DFT results

| Compound | Symmetry | Case | Theory | Remark | Result | measured |
|---|---|---|---|---|---|---|
| (11$\bar{2}$0) trigonal BeMgO$_2$ surface | P3m1 | 10.5 Å thin film | PBE | doubtful: it includes the strain energy of another functional's geometry | surface energy 0.51 J/m² | - |
| (11$\bar{2}$0) rhombohedral CSnTeZn surface | R3m | 5.6 Å thin film | LDA | - | calculated band gap 0.00 eV | - |
| (1 0 0) epsilon-dititanium nitride surface | - | 12.3 Å thin film | PBE | - | density of states within about 0.2 eV of the Fermi level 0.859 states/eV per atom | - |
| tetragonal Ga$_6$N$_8$SiZn | P$\bar{4}$2m | neutral vacancy on the N sublattice (V$_{N}$) (next to 3 Ga and 1 Si), calculated in a cell of 32 atoms | PBEsol | doubtful | net spin moment of the cell 0.160 μB; largest spin moment on one atom 0.006 μB | - |
| cubic O$_2$PbSnSr$_6$ | Fm$\bar{3}$m | - | WC | - | calculated band gap 0.00 eV | - |
| HfTiC2 | P4/mmm | (110) surface, 6.7 Å film | r2SCAN | - | work function 4.03 eV | - |
| hexagonal N$_6$TiZr$_5$ | P$\bar{6}$m2 | Nb-on-Zr substitution (Nb$_{Zr}$) (site 2 of 3), with 20% niobium | TPSS | - | density of states within about 0.4 eV of the Fermi level 0.318 states/eV per atom | - |
| orthorhombic MoReSe$_8$W$_2$ | Pmm2 | Cl-on-Se substitution (Cl$_{Se}$) (site 1 of 4), 1 out of 16 | rev-vdW-DF2 | - | density of states within about 0.4 eV of the Fermi level 0.369 states/eV per atom | - |
| (0 1 0) monoclinic O$_5$TaV surface | P2$_1$/m | 5.6 Å thin film | PET-OMAD-S (machine-learned potential) | doubtful: the cells may differ in a second way, such as a distortion that only some of them made, so their differences needn't come from the stated change | surface energy 0.56 J/m² | - |
| ZrTi3Mo4Si8 | C2 | neutral Zr-on-Ti antisite (site 1 of 2), 32-atom cell, from the pure elements | r2SCAN | - | defect formation energy 0.09 eV | - |
| (11$\bar{2}$0) rhombohedral caesium hexafluorobromate surface | R$\bar{3}$ | 8.0 Å thin film | PET-MAD-S 1.6 (machine-learned potential) | - | surface energy 0.10 J/m² | - |
| MgGeN2 | R-3m | O substituting for N, 1 in 14 | SevenNet-l3i5 (machine-learned potential) | - | substitution energy -2.46 eV | - |
| GeSiN2O | Cc | (010) surface, 8.6 Å film | PBE | - | ionization potential 6.56 eV | - |
| monoclinic GeSi | C2/c | - | LDA | - | calculated smallest direct gap 0.653 eV | - |
| (0001) alpha-titanium surface | P6$_3$/mmc | 13.7 Å thin film | MS2 | - | density of states within about 0.2 eV of the Fermi level 1.317 states/eV per atom | - |
| (0 0 1) cubic thorium dodecaboride surface | Fm$\bar{3}$m | 7.6 Å thin film | PBEsol | doubtful: the average over energy may be far from the value at the Fermi level itself, and can even change the other way | density of states within about 0.2 eV of the Fermi level 0.399 states/eV per atom | - |
| trigonal magnesium tetrahydroaluminate | P$\bar{3}$m1 | sheet, number of layers: 2 | PET-MAD-S 1.6+D3(BJ) (machine-learned potential) | - | cleavage energy 0.42 J/m² | - |
| MgZn2O3 | - | (010) film, about 15 Å thick ({110} on the underlying cubic axes), with Co for the outermost Zn | PBE | - | net moment 0.33 μB per atom | - |
| (11$\bar{2}$0) rhombohedral C$_2$GaTa surface | R3m | 8.6 Å thin film | PBE | - | surface energy 1.92 J/m² | - |
| Heusler LiAg2Sn | Fm-3m | (110) surface, 6.9 Å film | PBE | - | work function 4.19 eV | - |
| (1 0 0) orthorhombic hafnium zirconate surface | Pmmn | 3.6 Å thin film | PBEsol | - | ionization potential 6.12 eV | - |
| tetragonal GeSiW | I4mm | - | vdW-DF | - | density of states within about 0.2 eV of the Fermi level 0.155 states/eV per atom; mean Fermi velocity 4.957 10⁵ m/s | - |
| cubic As$_3$Ga$_4$Sb | P$\bar{4}$3m | - | PET-OMat-S (machine-learned potential) | - | volume 25.4 Å³ per atom | - |
| STa$_2$Te$_3$ | - | sheet | LDA | - | density of states within about 0.4 eV of the Fermi level 0.656 states/eV per atom | - |
| NiAl | C2/m | (100) surface, 21.4 Å film | PBEsol | - | work function 4.55 eV | NiAl (CsCl structure (B2), Pm-3m): work function 4.81 eV ((110) face, photoemission low-energy cutoff) |
| (11$\bar{2}$0) trigonal Mg$_2$N$_2$Sr surface | P$\bar{3}$m1 | 7.3 Å thin film | PBE | - | mean distance to the nearest neighbour 2.187 Å; distance between the film's outermost nuclei 5.544 Å; shortest distance between two atoms 2.075 Å | - |
| Ga2Al2N2AsP | P2 | - | PBE | doubtful | density of states within about 0.4 eV of the Fermi level 0.091 states/eV per atom | - |
| tetragonal CuO$_2$Sn | P4mm | Li-on-Cu substitution (Li$_{Cu}$), 1 out of 8 | optB88-vdW | doubtful: it includes the strain energy of another functional's geometry | substitution energy -2.09 eV | - |
| orthorhombic AsBi$_3$Ga$_4$ | Amm2 | - | r2SCAN | - | density of states within about 0.4 eV of the Fermi level 0.118 states/eV per atom | - |
| half-Heusler lanthanum platinum bismuthide | - | neutral H at an interstitial site (H$_{i}$), calculated in a cell of 24 atoms | r2SCAN | - | largest shift of a host atom 0.135 Å | - |
| (1 1 1) cubic cesium hexachlorohafnate surface | Fm$\bar{3}$m | 5.9 Å thin film | SevenNet-l3i5 (machine-learned potential) | - | surface energy 0.04 J/m² | - |
| monoclinic GeN$_4$Si$_2$ | Pm | - | PBE | - | lattice constant a 7.790 Å; lattice constant b 2.987 Å; lattice constant c 7.819 Å | - |